{"formula": "Ag2AlO2", "sg": "P-3m1", "xc": "DFT (r2SCAN)", "calculated VBM–CBM gap [eV]": 0.00}
{"formula": "hafnon (hafnium silicate)", "xc": "hybrid DFT (HSE06)", "calculated VBM–CBM gap [eV]": 7.24, "experiment": "HfSiO4 (amorphous): band gap = 6.0 eV"}
{"formula": "GeSi4H2", "sg": "P-3m1", "xc": "hybrid DFT (HSE06)", "calculated VBM–CBM gap [eV]": 1.25}
{"formula": "K3LiNb4O12", "sg": "P4mm", "xc": "hybrid DFT (HSE06)", "calculated VBM–CBM gap [eV]": 3.10}
{"formula": "LaAlS3", "sg": "C2/c", "xc": "hybrid DFT (HSE06)", "calculated VBM–CBM gap [eV]": 3.50}
{"formula": "Ni4Ga3Ge4", "sg": "R-3", "xc": "DFT (r2SCAN)", "calculated VBM–CBM gap [eV]": 0.00}
{"formula": "Rb7LiSi8", "sg": "Pa-3", "xc": "DFT (r2SCAN)", "calculated VBM–CBM gap [eV]": 1.94}
{"formula": "niobium-tin (Nb3Sn)", "sg": "P4/mmm", "xc": "DFT (r2SCAN)", "calculated VBM–CBM gap [eV]": 0.00, "experiment": "Nb3Sn (phase not stated): band gap = 0 eV (a metal, no gap)"}
{"formula": "NaAg16Hg6RuSi8O32", "sg": "C2", "xc": "hybrid DFT (HSE06)", "calculated VBM–CBM gap [eV]": 1.43}
{"formula": "Bi2Ge3O9", "sg": "P63/m", "xc": "G0W0 with spin-orbit coupling", "calculated VBM–CBM gap [eV]": 5.32}
{"formula": "Zn6InAl8Sb9Te6", "sg": "C2", "xc": "DD-r²SCANH with spin-orbit coupling", "calculated VBM–CBM gap [eV]": 1.95}
{"formula": "palladium disulfide (PdS2)", "sg": "Pbca", "xc": "HSE06 with spin-orbit coupling", "calculated VBM–CBM gap [eV]": 1.22}
{"formula": "Li2ZnTi21Se42I", "sg": "R3", "xc": "r²SCAN+rVV10", "calculated VBM–CBM gap [eV]": 0.00}
{"formula": "Ag7NiAl8Te15I", "sg": "P1", "xc": "DFT (r2SCAN)", "calculated VBM–CBM gap [eV]": 0.54}
{"formula": "Cs2K2Ba5O7", "sg": "P-3m1", "xc": "hybrid DFT (HSE06)", "calculated VBM–CBM gap [eV]": 2.44}
{"formula": "K2HfGeO5", "sg": "Cmcm", "xc": "hybrid DFT (HSE06)", "calculated VBM–CBM gap [eV]": 5.60}
{"formula": "Ti2RuO6", "sg": "Cmmm", "xc": "DFT (r2SCAN)", "calculated VBM–CBM gap [eV]": 0.00}
{"formula": "Cs3CaH5", "sg": "Immm", "xc": "r²SCAN+rVV10", "calculated VBM–CBM gap [eV]": 2.79}
{"formula": "C3F4", "sg": "Pbcn", "xc": "hybrid DFT (HSE06)", "calculated VBM–CBM gap [eV]": 6.65}
{"formula": "TlScS2", "sg": "R-3m", "xc": "hybrid DFT (HSE06)", "calculated VBM–CBM gap [eV]": 1.28, "experiment": "TlScS2 (P63/mmc): band gap = 1.51 eV (optical)"}
{"formula": "GeSi2O6", "sg": "C2/c", "xc": "hybrid DFT (HSE06)", "calculated VBM–CBM gap [eV]": 6.63}
{"formula": "Ba5Ru4O15", "sg": "R-3m", "xc": "hybrid DFT (HSE06)", "calculated VBM–CBM gap [eV]": 1.93}
{"formula": "Cs2PdTe2", "sg": "C2/m", "xc": "HSEsol", "calculated VBM–CBM gap [eV]": 1.27}
{"formula": "cadmium germanium nitride (CdGeN2)", "sg": "Pna2_1", "xc": "DD-RSH-CAM with spin-orbit coupling", "calculated VBM–CBM gap [eV]": 2.49}